- trigonal NiCu₃In₂ intermetallic (space group P3̄m1, trigonal): PBEsol c33 216.3 GPa, c44 26.30 GPa, νH 0.391, longitudinal sound velocity vl (polycrystalline) 4.315 km/s, vt (polycrystal) 1.828 km/s, Debye temperature from elastic constants 254.5 K
- hexagonal Hf₂N₂Se (space group P6₃/mmc, hexagonal): LDA c33 285.5 GPa, c44 91.87 GPa, νH 0.303, longitudinal sound velocity vl (polycrystalline) 5.213 km/s, vt (polycrystal) 2.770 km/s, Debye temperature from elastic constants 379.7 K
- tetragonal ZnGa₆SiN₈ (space group P4̄2m, tetragonal): PBEsol c33 268.6 GPa, c44 148.1 GPa, νH 0.267, longitudinal sound velocity vl (polycrystalline) 7.560 km/s, vt (polycrystal) 4.260 km/s, Debye temperature from elastic constants 632.2 K
- trigonal MgLaAg₂Ga₂ intermetallic (space group P3̄m1, trigonal): PBEsol c33 100.4 GPa, c44 34.44 GPa, νH 0.305, longitudinal sound velocity vl (polycrystalline) 4.170 km/s, vt (polycrystal) 2.208 km/s, Debye temperature from elastic constants 268.6 K
- trigonal Zr₂SSe₂Te (space group P3m1, trigonal): rVV10 c33 41.44 GPa, c44 6.95 GPa, νH 0.279
- TiRhGa (space group P63/mmc): PBEsol c33 320.4 GPa, c44 34.24 GPa, free-carrier plasma energy averaged over all directions 4.871 eV, ab-plane unscreened plasma frequency 4.438 eV, Drude plasma frequency for light polarized along c 5.639 eV, mean ρ0 × λ over crystal directions 10.24 10⁻¹⁶ Ω m²
- YRh2NiB (space group P4/mmm): HSE06 c33 314.5 GPa, c44 66.51 GPa, νH 0.300, longitudinal sound velocity vl (polycrystalline) 5.874 km/s, vt (polycrystal) 3.141 km/s, Debye temperature from elastic constants 436.0 K
- tetragonal BeCdZn₂S₄ (beryllium cadmium zinc sulfide) (space group I4̄2m, tetragonal): B3LYP+SOC c33 94.07 GPa, c44 47.82 GPa, νH 0.279, longitudinal sound velocity vl (polycrystalline) 5.489 km/s, vt (polycrystal) 3.039 km/s, Debye temperature from elastic constants 370.0 K
- tetragonal LaZnGa₃ intermetallic (space group I4mm, tetragonal): PBEsol c33 119.0 GPa, c44 48.75 GPa, free-carrier plasma energy averaged over all directions 4.022 eV, ab-plane unscreened plasma frequency 4.452 eV, mean ρ0 × λ over crystal directions 23.41 10⁻¹⁶ Ω m², in-plane ρλ product 20.20 10⁻¹⁶ Ω m²
- trigonal Mo₃S₅Te (space group P31m, trigonal): rVV10 c33 50.28 GPa, c44 12.67 GPa, νH 0.345
- tetragonal BaIr₂As₂ (barium iridium arsenide) (space group I4/mmm, tetragonal): rev-vdW-DF2 c33 101.8 GPa, c44 25.81 GPa, νH 0.306, longitudinal sound velocity vl (polycrystalline) 3.754 km/s, vt (polycrystal) 1.984 km/s, Debye temperature from elastic constants 236.6 K [experiment: Debye temperature = 202 K (polycrystal, calorimetric, T³ term of the heat capacity)]
- trigonal Y₃AsBi₂ (space group P3̄m1, trigonal): PBEsol c33 100.4 GPa, c44 56.41 GPa, νH 0.263, longitudinal sound velocity vl (polycrystalline) 3.937 km/s, vt (polycrystal) 2.233 km/s, Debye temperature from elastic constants 243.5 K